{"compound": "F2HP", "space_group": "P212121, orthorhombic", "system": "-2.25% biaxial strain in the (001) plane", "method": "rev-vdW-DF2", "average volume per atom [A^3/atom]": 12.9}
{"compound": "Ge2MgO5Zr", "space_group": "P3m1, trigonal", "system": "+1.5% biaxial strain in the (0001) plane", "method": "rVV10", "average volume per atom [A^3/atom]": 15.6}
{"compound": "Ag3In4", "space_group": "I4/mmm, tetragonal", "method": "r2SCAN+D3(BJ)-ATM", "average volume per atom [A^3/atom]": 21.6}
{"compound": "Sn", "space_group": "Fm-3m", "method": "GFN1-xTB (tight binding)", "average volume per atom [A^3/atom]": 20.1, "experimental value": "Sn (I41/amd): volume 27.06 Å³/atom (298 K, diffraction)"}
{"compound": "Pb6S7Sn", "space_group": "R-3, rhombohedral", "method": "PBEsol", "average volume per atom [A^3/atom]": 25.4}
{"compound": "CNTi2", "space_group": "R-3m, rhombohedral", "method": "SevenNet-l3i5 (machine-learned potential)", "average volume per atom [A^3/atom]": 9.9}
{"compound": "Ba2O6SnTi", "space_group": "Pmm2, orthorhombic", "method": "rigid-ion Morse (force field)", "remark": "doubtful", "average volume per atom [A^3/atom]": 13.4}
{"compound": "Cu", "space_group": "Im-3m", "method": "GFN1-xTB (tight binding)", "average volume per atom [A^3/atom]": 14.1, "experimental value": "Cu (Fm-3m): volume 11.60 Å³/atom (diffraction)"}
{"compound": "CoCu3", "space_group": "Pmmm, orthorhombic", "system": "+3% biaxial strain in the (001) plane", "method": "PBEsol", "average volume per atom [A^3/atom]": 11.5}
{"compound": "Ga2Al2SbPAs2", "space_group": "Aem2", "system": "-4.5% biaxial strain in the (010) plane", "method": "PBEsol", "average volume per atom [A^3/atom]": 22.2}
{"compound": "MoN2W", "space_group": "Pmc21, orthorhombic", "system": "-2.4% biaxial strain in the (010) plane", "method": "PBEsol", "average volume per atom [A^3/atom]": 9.7}
{"compound": "LaFeO3", "space_group": "P3m1", "method": "PBE", "average volume per atom [A^3/atom]": 14.3, "experimental value": "LaFeO3 (Pnma): volume 12.14 Å³/atom (275 K, diffraction)"}
{"compound": "Ge2Sn3S5Se5", "space_group": "P3m1", "method": "rev-vdW-DF2", "average volume per atom [A^3/atom]": 23.2}
{"compound": "Mn2Na2O3", "space_group": "P43212, tetragonal", "method": "PBE+U", "average volume per atom [A^3/atom]": 14.2, "experimental value": "volume 13.95 Å³/atom (293 K, diffraction)"}
{"compound": "B1 PbTe", "method": "PBE", "average volume per atom [A^3/atom]": 35.3, "experimental value": "volume 33.60 Å³/atom (diffraction)"}
{"compound": "rock-salt VC", "space_group": "Fm-3m", "system": "+0.8% biaxial strain in the (001) plane", "method": "PET-MAD-S 1.6 (machine-learned potential)", "average volume per atom [A^3/atom]": 9.0, "experimental value": "unstrained VC (Fm-3m): volume 9.14 Å³/atom (diffraction)"}
{"compound": "Ga8Se7Te", "space_group": "P3m1, trigonal", "system": "+1.5% uniaxial strain along [11-20]", "method": "PBE+D3(BJ)", "average volume per atom [A^3/atom]": 25.4}
{"compound": "FNa2", "space_group": "P-3m1, trigonal", "method": "PBE", "average volume per atom [A^3/atom]": 20.2}
{"compound": "wurtzite MgTe", "space_group": "P63mc, hexagonal", "system": "+1.5% biaxial strain in the (10-10) plane", "method": "RPBE", "average volume per atom [A^3/atom]": 36.1, "experimental value": "unstrained MgTe (P63mc): volume 33.00 Å³/atom (diffraction)"}
{"compound": "CrHfN3Zr", "space_group": "P3m1, trigonal", "method": "PBEsol", "average volume per atom [A^3/atom]": 10.5}
{"compound": "C3Si5", "space_group": "Cmm2, orthorhombic", "method": "GFN1-xTB (tight binding)", "average volume per atom [A^3/atom]": 13.3}
{"compound": "B3N2As", "space_group": "Imm2", "method": "PBE", "average volume per atom [A^3/atom]": 8.3}
{"compound": "Ge3Si6Sn7", "space_group": "Pm, monoclinic", "system": "+1.5% biaxial strain in the (010) plane", "method": "PBEsol", "average volume per atom [A^3/atom]": 26.9}
{"compound": "Ti7C3N4", "space_group": "R3m", "system": "+0.75% biaxial strain in the (11-20) plane", "method": "r2SCAN", "average volume per atom [A^3/atom]": 9.9}